Computed values

SevenNet-0 (machine-learned potential) run on trigonal Ba₃GeSn₂O₉ in P3̄m1 finished: mean atomic volume = 13.9 Å³/atom
DFT (r2SCAN) run on Mn₂AlB₂ MAB phase in Cmmm, +1% (001) biaxial strain finished: mean atomic volume = 9.1 Å³/atom; vs lab value: unstrained Mn2AlB2 (Cmmm): volume 9.35 Å³/atom (diffraction)
WC run on orthorhombic BaMg₂O₃ in Immm, -2.25% (010) biaxial strain finished: calculated lowest direct bandgap = 3.447 eV
DFT (r2SCAN) run on monoclinic CdAu₂Sn in Pm finished: mean Cd-site bond distance (CN = 7) = 2.932 Å
DFT-PBEsol run on hexagonal W₅MoN₆ in P6̄m2 finished: unit cell dimension a = 2.842 Å, lattice constant c = 17.22 Å, mass density = 15.15 g cm⁻³, mean distance to the closest neighbouring atom = 2.168 Å
SevenNet-0 (machine-learned potential) run on monoclinic InSbTe₂ in C2/m finished: mean atomic volume = 33.8 Å³/atom
hybrid DFT (HSE06) run on cubic LiNbOsSn in F4̄3m finished: calculated electronic band gap = 0.91 eV
MACE-MPA-0 (machine-learned potential) run on rhombohedral BaAg₂Zn in R3̄m finished: incompressibility = 31 GPa
DFT-PBEsol run on monoclinic Zr₃Ir₆Fe₂Co in C2/m finished: total magnetic moment per atom = 0.32 μ_B/atom
PBE0-1/3+SOC run on tetragonal ordered MgSe₀.₅Te₀.₅ in I4̄2d, +1.2% (001) biaxial strain finished: calculated electronic band gap = 4.14 eV
hybrid DFT (HSE06) run on cubic MgTiPtZn in F4̄3m finished: elastic stiffness c44 = 90.21 GPa, polycrystalline Poisson's ratio ν (Hill average) = 0.315, v_L (polycrystal) = 4.810 km/s, polycrystalline transverse sound velocity = 2.501 km/s, θ_D from the mean sound velocity = 333.9 K
PET-OMat-S (machine-learned potential) run on NaAgHgGeSSe3 in P1 finished: E_f = -0.40 eV per atom
HSEsol run on orthorhombic VWRhPt in Pmmm (remark: without LO-TO splitting) finished: top zone-centre optical mode = 252 cm^-1
DFT (r2SCAN) run on orthorhombic ordered Zn₀.₅Cd₀.₂₅Hg₀.₂₅S₀.₇₅Se₀.₂₅ in Amm2, +2.25% (100) biaxial strain finished: calculated electronic band gap = 0.74 eV
DFT-PBEsol run on monoclinic ordered NbGe₀.₇₅Sn₀.₂₅ in Pm finished: lowest Γ-point phonon frequency excluding acoustic modes (imaginary reported as negative) = -87.27 cm^-1
DFT (LDA) run on LiIn2AlCl6 in Fm-3m finished: mean atomic volume = 21.2 Å³/atom
r²SCAN+D3(BJ) run on monoclinic ordered Zr₀.₅Ti₀.₅Se₂ in P2/m, uniaxial strain ε = -1% along [010] finished: lowest Γ-point phonon frequency excluding acoustic modes (imaginary reported as negative) = -51.13 cm^-1
rVV10 run on CrPd3 in Pm-3m, on the lattice of CrRh3 (remark: without LO-TO splitting) finished: top zone-centre optical mode = 258 cm^-1
PET-OMAD-S (machine-learned potential) run on monoclinic BeZnS₂ in Cm finished: incompressibility = 84 GPa
MACE-MPA-0 (machine-learned potential) run on monoclinic YNbSe₄ in C2/c (remark: without LO-TO splitting) finished: top zone-centre optical mode = 199 cm^-1
LDA (VWN) run on ZrZnSn2 in P4/mmm, at 1.5 GPa finished: DOS within ~0.2 eV of E_F = 0.557 states/eV per atom, mean Fermi speed = 6.643 10⁵ m/s
PET-OMAD-S+D3(BJ) (machine-learned potential) run on Ga4NAs2Sb in I-42m, at 0.5 GPa (remark: without LO-TO splitting) finished: top zone-centre optical mode = 548 cm^-1
DFT (r2SCAN) run on Ti2IrAl5 in C222 finished: dimensionless electron–phonon coupling λ_el-ph = 0.563, electronic mean free path at T = 300 K = 3.974 nm
DFT (r2SCAN) run on hexagonal LiSnP in P6₃mc, constrained to the LiZnP lattice finished: mean distance to the closest neighbouring atom = 2.401 Å, mean Sn-site bond distance (CN = 10) = 2.668 Å